crystal & symmetry & system & experiment & functional & remark & result \\
\hline
Co₂AgCu & No. 166 & ferromagnetic alignment & - & MS-B86bl & - & magnetic moment per atom 0.88 μB per atom \\
Ta₈Co & No. 139 & - & - & SevenNet-l3i5 (machine-learned potential) & without LO-TO splitting & ω_max(Γ) 203 cm-1 \\
Ru4Co2PdNi & Amm2 & - & - & DFT (PBEsol) & - & density of states N(E) averaged over approximately EF ± 0.2 eV 1.320 states/eV per atom; spin polarization near the Fermi level -1.91 %; Hill-averaged shear modulus GH 119.3 GPa; VRH-averaged elastic modulus E 312.5 GPa; largest atomic spin magnetic moment 1.141 μB; Hill-averaged Poisson ratio 0.310 \\
CdSc₂SnO₆ & No. 146 & +0.5% uniaxial strain parallel to [0001] & - & HSE06 hybrid DFT & - & absorption edge at α = 10 μm⁻¹ 5.283 eV; optical reflectivity at a wavelength of 589 nm 11.22 %; refractive index n (λ = 589 nm) 2.007; k (589 nm) 0.000; refractive index n (λ = 193 nm) 2.624; k (193 nm) 0.526 \\
Ti₂ZnGa₃ & No. 65 & -0.5% uniaxial strain parallel to [100] & - & DFT (PBEsol) & - & volume 14.9 Å³ per atom \\
Ca₄HgPb₂ & No. 166 & - & - & DFT-LDA & doubtful: it includes the strain energy of another functional's geometry & formation energy per atom -0.66 eV/atom \\
Zr₃Pd₃Al₂Ga & No. 40 & - & - & DFT-LDA & doubtful: it includes the strain energy of another functional's geometry & energy relative to the Amm2 ordering with 33% unlike pairs 2.323 meV per atom \\
Fe₇Ni & No. 139 & - & - & EAM (force field) & without LO-TO splitting & ω_max(Γ) 298 cm-1 \\
CoNb₆ & No. 139 & -0.75% uniaxial strain parallel to [001] & - & r2SCAN meta-GGA & - & density of states N(E) averaged over approximately EF ± 0.2 eV 1.006 states/eV per atom; strain energy 0.616 meV per atom; applied uniaxial stress (σ > 0 for tension) -1.460 GPa \\
zinc(II) selenide & No. 136 & (100) plane strained biaxially by +1.5%, remaining dimensions unchanged & unstrained ZnSe (cubic, F-43m): band gap = 2.67 eV (300 K) & DD-RSH-CAM & - & calculated E_gap 2.74 eV \\
molybdenum ditelluride & - & ultrathin sheet, biaxial strain ε∥ = +1.6% & - & r2SCAN meta-GGA & - & work function 4.81 eV \\
Ba₃Ge₄ & No. 65 & - & volume = 31.12 Å³/atom (diffraction) & DFT (PBEsol) & - & volume 30.4 Å³ per atom \\
Au4MnSe4 & I-42m & - & - & r2SCAN meta-GGA & - & mass per unit volume 8.996 g/cm3; mean nearest-neighbour distance 2.560 Å; unit-cell parameter a 5.905 Å; length of lattice vector c 12.27 Å; average of the 5 shortest interatomic distances from the Se site 2.626 Å \\
NbWCo₃ & No. 9 & - & - & PET-OMat-S (machine-learned potential) & - & Hill-averaged shear modulus GH 69.17 GPa; VRH-averaged elastic modulus E 188.5 GPa; Hill-averaged Poisson ratio 0.363; longitudinal wave velocity of the polycrystalline aggregate 5.285 km s⁻¹; isotropic aggregate VS 2.452 km s⁻¹; Debye temperature from elastic constants 348.9 K \\
SrCa₃Ir₂Ag₂N₂ & No. 69 & - & - & OFR2 & - & density of states N(E) averaged over approximately EF ± 0.4 eV 0.381 states/eV per atom \\
Mg₄YSe₅ & No. 139 & lattice fixed to that of Mg₄ScSe₅ & - & DFT (PBEsol) & - & calculated E_gap 0.00 eV \\
Ti3SnO8 & P2 & -0.75% uniaxial strain along [100] & - & GFN1-xTB (tight binding) & - & volume 9.0 Å³ per atom \\
Ag₆GeSO₈ & No. 141 & +1.5% shear, axes [100] and [001] & - & r2SCAN meta-GGA & - & mean nearest-neighbour distance 1.860 Å; shortest S nearest-neighbour distance 1.481 Å; longest S bond length in the first coordination shell 1.483 Å \\
Sn₂H₂Cl₄ & No. 14 & external pressure of 1 GPa & - & HSE06+BSE & - & EB of the lowest-lying direct exciton 0.738 eV; lowest bright exciton energy 3.605 eV; 589 nm refractive index with excitonic contributions included 2.168 \\
PbBF₅ & No. 31 & - & - & DFT (PBEsol) & - & absorption edge at α = 10 μm⁻¹ 5.510 eV; optical reflectivity at a wavelength of 589 nm 7.313 %; refractive index n (λ = 589 nm) 1.741; k (589 nm) 0.000; refractive index n (λ = 193 nm) 1.989; k (193 nm) 0.475 \\
K2LiScBr6 & I4/m & - & - & r2SCAN meta-GGA & - & absorption edge at α = 10 μm⁻¹ 3.769 eV; optical reflectivity at a wavelength of 589 nm 10.48 %; refractive index n (λ = 589 nm) 1.958; k (589 nm) 0.000; refractive index n (λ = 193 nm) 2.078; k (193 nm) 0.684 \\
KLaHf₂O₆ & No. 123 & lattice fixed to that of KLaTi₂O₆ & - & DFT (PBEsol) & - & bulk modulus K 317 GPa \\
Zr₄C & No. 221 & - & - & r2SCAN meta-GGA & - & calculated E_gap 0.00 eV \\
TiZr₂C₂ & No. 71 & ε_biax = +3% in the (001) plane & - & WC & - & calculated E_gap 0.00 eV \\
In₇NAs₆ & No. 160 & ε_biax = -1.6% in the (0001) plane & - & DFT (PBEsol) & - & volume 25.7 Å³ per atom \\
HfZr₂VN₄ & No. 8 & - & - & DFT (PBEsol) & - & magnetic moment per atom 0.00 μB per atom \\
chalcopyrite zinc silicon arsenide & No. 122 & ε_biax = -2.4% in the (110) plane & unstrained ZnSiAs2 (chalcopyrite, I-42d): band gap = 1.7 eV (300 K, direct) & GW (G0W0@HSE06) & - & calculated E_gap 1.58 eV \\
Ta5Nb4 & I4/mmm & -3% uniaxial strain along [001] & - & DFT (PBEsol) & - & density of states N(E) averaged over approximately EF ± 0.2 eV 1.356 states/eV per atom; strain energy 7.932 meV per atom; applied uniaxial stress (σ > 0 for tension) -4.889 GPa \\
Zr₂PtNiSi₄ & No. 6 & - & - & PET-OMat-S (machine-learned potential) & - & volume 16.1 Å³ per atom \\
Rb4MoS4 & P-43m & +3.6% shear strain between [110] and [001] & - & r2SCAN meta-GGA & - & mean nearest-neighbour distance 2.782 Å; shortest Mo nearest-neighbour distance 2.317 Å; longest Mo bond length in the first coordination shell 2.318 Å \\
Al₆BSb₇ & No. 160 & - & - & r2SCAN meta-GGA & - & formation energy per atom -0.08 eV/atom \\
AlB2-type chromium diboride & - & ε_biax = -1% in the (0001) plane & - & BLYP+SOC & - & magnetic moment per atom 0.30 μB per atom \\